PBEsol+D3(BJ) gives a (100)-oriented AgAl surface in P2/m (8.6 Å film) a vacuum work function of 4.2 eV.

PBEsol+D3(BJ) gives substitutional Cd on the In site in a sheet of InGaO₂ (25% Cd) (remark: doubtful) a vacuum work function of 4.2 eV.

WC predicts that a (100)-oriented PtNiGe₂ surface in Pmn2₁ (7.2 Å film) has a vacuum work function of 4.7 eV.

PBE gives a (100)-oriented Ni₃Fe surface in I4/mmm (3.5 Å film) a vacuum work function of 4.7 eV.

PBE predicts that a (112̄0)-oriented PtCuGaAs surface in P3m1 (3.8 Å film) has a vacuum work function of 4.5 eV.

PBEsol gives a (0001)-oriented alpha-zirconium surface in P6₃/mmc (12.8 Å film) a vacuum work function of 4.3 eV. As measured, Zr (P63/mmc) has a work function of 4 eV (polycrystal, preferred literature value).

PBE predicts that a (100) film of CaPd2As2 (about 9 Å thick (on the ordered crystal's own axes), with P for the outermost As) has a vacuum work function of 4.0 eV.

PBE gives a (110)-oriented ZrTiN₂ surface in P4/mmm (8.9 Å film) a vacuum work function of 2.3 eV.

LDA gives a (111)-oriented LiCd surface in Fd3̄m (11.2 Å film) a vacuum work function of 3.2 eV.

optB86b-vdW predicts that a (100)-oriented LaCoSi surface in P4/nmm (6.0 Å film) has a vacuum work function of 3.1 eV. Measurements on LaCoSi (P4/nmm) find a work function of 2.7 eV.

r2SCAN+D3(BJ) predicts that a substitutional N impurity in a sheet of carbon (1 in 54) (remark: doubtful) has a vacuum work function of 3.8 eV.

PBEsol predicts that a (001)-oriented Ni₂Cu₅ surface in C2/m (14.9 Å film) has a vacuum work function of 4.8 eV.

PBE gives a (110)-oriented IrRh surface in Pmmm (8.9 Å film) a vacuum work function of 5.3 eV.

LDA gives the (0001) surface of corundum-type Ti2O3 in R-3c (4.7 Å film) a vacuum work function of 3.8 eV. In the lab, Ti2O3 (R-3c) shows a work function of 3.9 eV (single crystal, (10-12) face, UHV cleaved).

PBE gives a (110)-oriented slab of HfCd (about 9 Å thick ({100} on the underlying cubic axes), with Tl for the outermost Cd) a vacuum work function of 4.0 eV.

PBE+D3 predicts that a (112̄0)-oriented CaGa₂P₂ surface in P6₃/mmc (5.8 Å film) has a vacuum work function of 4.3 eV.